## WMo₃S₂Se₆ (P6̄m2, no. 187), Cl dopant on a S site (Cl_S), site fraction 1/6
HSE12s results
calculated widest gap near the Fermi level: 0.236 eV
calculated gap between filled and empty levels: 0.000 eV
net spin moment of the cell: 0.998 μB
largest spin moment on one atom: 0.251 μB

## ordered Mg₀.₆₂₅Zn₀.₃₇₅O (I4/mmm, no. 139)
HISS results
calculated widest gap near the Fermi level: 5.096 eV
calculated gap between filled and empty levels: 5.096 eV

## zinc orthotitanate (Zn₂TiO₄) (Imma, no. 74), Ga dopant on a Zn site (Ga_Zn) (4-fold site), site fraction 1/8
mBJ results
calculated widest gap near the Fermi level: 1.769 eV
calculated gap between filled and empty levels: 0.000 eV
experiment: undoped Zn2TiO4 (cubic inverse spinel, Fd-3m): optical gap = 3.44 eV (direct Tauc plot, phase assigned within multiphase powder, diffuse reflectance Tauc plot)

## ScInW₂O₈ (P3̄m1, no. 164), Mo dopant on a W site (Mo_W), dopant: Mo, 25%
HSE06 hybrid DFT results
calculated widest gap near the Fermi level: 4.509 eV
calculated gap between filled and empty levels: 4.509 eV

## Mg₂GaAl₃O₈ (R3m, no. 160), neutral Al-on-Mg antisite (Al_Mg) (4-fold site), 56-atom simulation cell
r2SCAN+rVV10 results
calculated widest gap near the Fermi level: 4.322 eV
calculated gap between filled and empty levels: 0.000 eV

## Cd₄Zn₃S₆Se (R3m, no. 160)
DFT (PBEsol) results
calculated widest gap near the Fermi level: 0.669 eV
calculated gap between filled and empty levels: 0.669 eV

## Cd₄Zn₄S₇Te (Pm, no. 6), neutral vacancy on the Zn sublattice (V_Zn) (site 2 of 4), 32-atom simulation cell
DFT (PBEsol) results
calculated widest gap near the Fermi level: 0.889 eV
calculated gap between filled and empty levels: 0.000 eV

## CsMg₄As₃ (P4/mmm, no. 123), neutral vacancy on the As sublattice (V_As) (8-fold site), 32-atom simulation cell
DD-PBE0 results
remark: doubtful
calculated widest gap near the Fermi level: 0.722 eV
net spin moment of the cell: 0.500 μB
largest spin moment on one atom: 0.007 μB

## BaCoS2O8 (R-3), neutral Ba vacancy, 48-atom cell
DFT (PBEsol) results
remark: doubtful
calculated widest gap near the Fermi level: 1.178 eV

## magnesium heptaboride (MgB₇) (Imma, no. 74)
BEEF-vdW results
calculated widest gap near the Fermi level: 1.484 eV
calculated gap between filled and empty levels: 1.484 eV
experiment: band gap = 1.9 eV (single crystal, UV-vis spectroscopy)

## M-yttrium tantalate, H dopant on an O site (H_O) (3-fold site), site fraction 1/16
HSE06 hybrid DFT results
calculated widest gap near the Fermi level: 3.885 eV
calculated gap between filled and empty levels: 1.686 eV
net spin moment of the cell: 1 μB
experiment: undoped YTaO4 (C2/c): band gap = 5.0 eV (transmittance)

## CdZn₃STe₃ (Pmm2, no. 25), Se dopant on a Te site (Se_Te) (next to 2 Cd and 2 Zn), site fraction 1/12
HSE06 hybrid DFT results
calculated widest gap near the Fermi level: 1.536 eV
calculated gap between filled and empty levels: 1.536 eV

## Ca₃C₃Cl₂ (Cmcm, no. 63)
B3PW91 results
calculated widest gap near the Fermi level: 2.425 eV
calculated gap between filled and empty levels: 2.425 eV

## hexagonal cadmium telluride, Se dopant on a Cd site (Se_Cd), site fraction 1/18
PBEsol0 results
calculated widest gap near the Fermi level: 2.245 eV
calculated gap between filled and empty levels: 2.245 eV
experiment: CdTe (P63mc): band gap = 1.47 eV (film, UV-Vis absorption)

## silver dichromate (Ag₂Cr₂O₇) (P1̄, no. 2), Pb dopant on an Ag site (Pb_Ag) (5-fold site), site fraction 1/8
DD-r2SCANH results
remark: doubtful
calculated widest gap near the Fermi level: 1.912 eV

## Cs₂SbSnH (P1̄, no. 2), neutral Cu interstitial (Cuᵢ), 30-atom simulation cell
HSE06 hybrid DFT results
calculated widest gap near the Fermi level: 0.705 eV
calculated gap between filled and empty levels: 0.705 eV
net spin moment of the cell: 1 μB
largest spin moment on one atom: 0.263 μB